PET-OMat-S (machine-learned potential) predicts that ScWN$_3$ (R3c) (at the lattice parameters of YWN$_3$) has an elastic stiffness constant C$_{11}$ of 264.5 GPa, an elastic stiffness constant C$_{12}$ of 101.7 GPa, an elastic stiffness constant C$_{13}$ of 55.93 GPa, an elastic stiffness constant C$_{33}$ of 185.3 GPa and an elastic stiffness constant C$_{44}$ of -30.43 GPa.
OFR2 gives SnB$_2$MoO$_6$ (R$\bar{3}$) a net magnetization of 0.20 μ_B/atom.
PBEsol predicts that AgInAl5 (P4/mmm) (remark: without LO-TO splitting) has a top zone-centre optical mode of 280 1/cm.
r²SCAN predicts that Hf$_3$Ga$_5$ (Pmmm) has an a-axis length of 3.934 Å, a lattice parameter b of 4.125 Å, a c-axis lattice parameter of 8.604 Å, a mass density of 10.51 g/cm3 and an average distance from each atom to its closest neighbor of 2.795 Å.
MACE-MPA-0 (machine-learned potential) gives Pb$_3$ZnS$_2$Se$_2$ (P3m1) (remark: without LO-TO splitting) a top zone-centre optical mode of 242 1/cm.
evGW0@r2SCAN predicts that Ba$_3$ZrTi$_2$O$_9$ (Amm2) has a calculated E$_g$^dir of 4.053 eV.
r2SCAN+D3(BJ) gives HfZrI4Cl2 (C2) (-1% biaxial strain in the (001) plane) a volume of 34.8 Å³/atom.
HSE06 predicts that HfSiGe$_2$O$_8$ (P$\bar{1}$) (P$\bar{1}$-ordered, unlike-pair fraction 67%) has a calculated VBM–CBM gap of 4.49 eV.
vdW-DF2 predicts that Co$_2$Ni$_2$Cu (R3m) (remark: doubtful: it includes the strain energy of another functional's geometry) has a formation energy from the elements of 0.14 eV atom⁻¹.
r²SCAN predicts that Mo$_5$Ni$_4$ (I4/mmm) (uniaxially strained by +1% along [110]) has an a-axis length of 8.225 Å, a c-axis lattice parameter of 3.549 Å, a mass density of 9.884 g/cm3, an average distance from each atom to its closest neighbor of 2.575 Å, a shortest bond length from Ni to its first coordination sphere of 2.566 Å and a longest Ni–neighbour distance in the first coordination sphere of 2.783 Å.
HSE06 predicts that NaInSnTe$_4$ (I$\bar{4}$) has a calculated E$_g$^dir of 2.197 eV and an orientationally averaged effective hole mass (harmonic average) of 1.124 m_e.
HSE06 gives AgSbSe (Pnma) a calculated E$_g$^dir of 0.679 eV.
PBEsol predicts that MgZn$_5$O$_6$ (C222) (under biaxial strain of -0.8% in the (010) plane) has a volume of 11.8 Å³/atom.
Experiment gives unstrained YCo3 (R-3m) an ordered moment of 0.8 μB (single crystal, for Co, polarised neutron diffraction). vdW-DF-cx predicts that YCo$_3$ (R$\bar{3}$m) (uniaxially strained by +0.8% along [0001]) has a D(E) averaged from about 0.4 eV below to about 0.4 eV above E$_F$ of 1.369 states/eV per atom, a DOS spin polarization near E$_F$ of -53.85 % and a highest spin moment of any atom of 1.372 μB.
vdW-DF3-opt1 predicts that BiSbP$_2$Te$_6$ (Cm) (under biaxial strain of -3% in the (100) plane) has a D(E) averaged from about 0.2 eV below to about 0.2 eV above E$_F$ of 0.060 states/eV per atom, an energy difference ΔE with respect to the unstrained lattice of 12.15 meV atom⁻¹ and a half-trace of the in-plane stress tensor (compression negative) of -2.167 GPa.
MACE-MPA-0 (machine-learned potential) gives Fe6CoRh (P-4m2) (remark: without LO-TO splitting) a top zone-centre optical mode of 325 1/cm.